{"compound": "BiSbSTe2", "system": "isolated sheet", "method": "r2SCAN+SOC", "remark": "doubtful: it includes the strain energy of another functional's geometry", "formation energy [eV/atom]": -0.2}
{"compound": "MgB7", "space_group": "Imma", "system": "mercury substituting for boron (HgB) (site 1 of 5), site fraction 1/28", "method": "HSE06", "calculated widest gap near the Fermi level [eV]": 0.920, "calculated gap between filled and empty levels [eV]": 0.000, "experiment": "undoped MgB7 (Imma): band gap 1.9 eV (single crystal, UV-vis spectroscopy)"}
{"compound": "MgPtNiAl", "space_group": "F-43m", "method": "r²SCAN", "formation energy [eV/atom]": -0.7}
{"compound": "L10 NiFe", "space_group": "P4/mmm", "system": "rhenium substituting for nickel (ReNi), dopant: Re, 25%", "method": "PBEsol+SOC", "remark": "doubtful", "density of states within about 0.4 eV of the Fermi level [states/eV per atom]": 1.079, "net spin moment of the cell [μB]": 8.908, "largest spin moment on one atom [μB]": 2.060, "largest orbital moment on one atom, in size [μB]": 0.076}
{"compound": "PdTe2O5", "space_group": "C2/c", "system": "selenium substituting for tellurium (SeTe), site fraction 1/8", "method": "rev-vdW-DF2", "remark": "doubtful: it includes the strain energy of another functional's geometry", "substitution energy [eV]": 0.8}
{"compound": "Fe5Co2Ni", "space_group": "R3m", "system": "aluminum substituting for iron (AlFe) (site 2 of 5), site fraction 1/20", "method": "r²SCAN", "lattice constant a [Å]": 4.016, "lattice constant c [Å]": 19.73, "mean distance from the doped site to its 8 nearest neighbours [Å]": 2.493, "change in volume per atom [%]": 0.227}
{"compound": "In2GaAl2Sb5", "space_group": "I-4m2", "system": "(100) surface, 8.9 Å film", "method": "PBEsol+D3", "ionization energy [eV]": 4.5}
{"compound": "Ir2Rh", "space_group": "I4/mmm", "method": "PBEsol", "density of states within about 0.2 eV of the Fermi level [states/eV per atom]": 0.979, "mean Fermi velocity [10⁵ m/s]": 6.246}